DFT results

With HSE06, we obtain for Zr3Ni3As4 (zirconium nickel arsenide) [I-43d, No. 220] a computed energy band gap of 1.11 eV. With r²SCAN, we obtain for the (0001) face of Ti3Al2C2 (titanium aluminum carbide) [R-3m, No. 166] (slab: large) a ΔE_H* (r2SCAN) of 0.04 eV. With r²SCAN, we obtain for Sc2ZrS4 (scandium zirconium sulfide) [I4/mmm, No. 139] a modulus of rigidity of 62 GPa and a Young's modulus of elasticity of 153 GPa. Calculations on LiSr2IrO6 (lithium strontium iridium oxide) [I4/m, No. 87] with HSE06 yield a magnetic moment of 0.00 Bohr magnetons per atom. With r²SCAN, we obtain for covellite cupric sulfide a magnetic moment of 0.00 Bohr magnetons per atom. Calculations on the (130) face of MgPtCl4 (magnesium platinum chloride) [Cmmm, No. 65] with r²SCAN yield a surface energy of 0.00 J/m2. With r²SCAN, we obtain for Zn5Al3CrTa3N12 [Pc, No. 7] (remark: the magnetic order is undecided) a max. atomic moment of 2.88 μ_B, a saturation magnetization of 0.16 T and an energy advantage of parallel spin alignment over the best alternative arrangement of 0.0 meV per magnetic atom. Calculations on KNdTe2 [R-3m] with r²SCAN (remark: 4f moments left out) yield a magnetic moment of 0.00 Bohr magnetons per atom. With PBEsol, we obtain for ZrWMo [Imma] a magnetic moment of 0.00 Bohr magnetons per atom. Calculations on the (3-1-24) face of Ta13ZnC14 (tantalum zinc carbide) [R-3, No. 148] with r²SCAN yield a surface energy of 1.67 J/m2. With r2SCAN+U, we obtain for BaV10O17 (barium vanadium oxide) [C2/c, No. 15] an incompressibility of 176 GPa. Calculations on schmitterite (uranyl tellurite) [Pbcm, No. 57] with r2SCAN+D4 yield a modulus of rigidity of 29 GPa and a Young's modulus of elasticity of 71 GPa. Calculations on Ca4Ni3V(P2O7)4 [P1, No. 1] with r2SCAN+U yield a max. atomic moment of 2.28 μ_B. With r²SCAN, we obtain for gupeiite (triiron silicide) a volume of 11.1 Å3/atom. Experiment gives it a volume of 11.24 Å³/atom (diffraction). With r²SCAN, we obtain for the (10-11) surface of SrAlSi [P-6m2] a surface energy of 0.74 J/m2. With r²SCAN, we obtain for the (101) face of Sr2IrSbO6 [P2_1/c, No. 14] (remark: may be polar) a surface energy of 1.25 J/m2. Calculations on the (103) face of Y2MgPtW2O12 [P2_1, No. 4] (on: cation) with r²SCAN yield a H2O adsorption energy at a metal or metalloid cation site of -2.17 eV, a NH3 adsorption energy at a metal or metalloid cation site of -2.73 eV and an adsorption energy difference (H2O minus NH3) at a metal or metalloid cation site of 0.56 eV. With r2SCAN+rVV10, we obtain for the (102) face of Ba2O (barium oxide) [P4/nmm, No. 129] a surface energy of 0.37 J/m2. With r²SCAN, we obtain for the (010) face of NiCu11Ge3Sb [P2_1/m, No. 11] (treated as non-magnetic) a surface energy of 1.02 J/m2. Calculations on KVN2 (potassium vanadium nitride) [C2/c, No. 15] with r2SCAN+rVV10 yield a magnetic moment of 0.00 Bohr magnetons per atom. Calculations on the (001) face of CuScTi10O22 (copper scandium titanium oxide) [C2/m, No. 12] (on: cation) with r2SCAN+U yield a CO adsorption energy at a metal or metalloid cation site of -1.42 eV, a H2O adsorption energy at a metal or metalloid cation site of -0.78 eV and an adsorption energy difference (CO minus H2O) at a metal or metalloid cation site of -0.64 eV. With HSE06, we obtain for BiMg2GaO6 (bismuth magnesium gallium oxide) [R3, No. 146] a volume of 11.0 Å3/atom. With PBEsol, we obtain for the (100) face of MgPd5Te (magnesium palladium telluride) [P4/mmm, No. 123] a surface energy of 1.41 J/m2. With r2SCAN+U, we obtain for KCr2O4 (potassium chromium oxide) [P2_1/m, No. 11] a formation enthalpy of -2.19 eV atom⁻¹.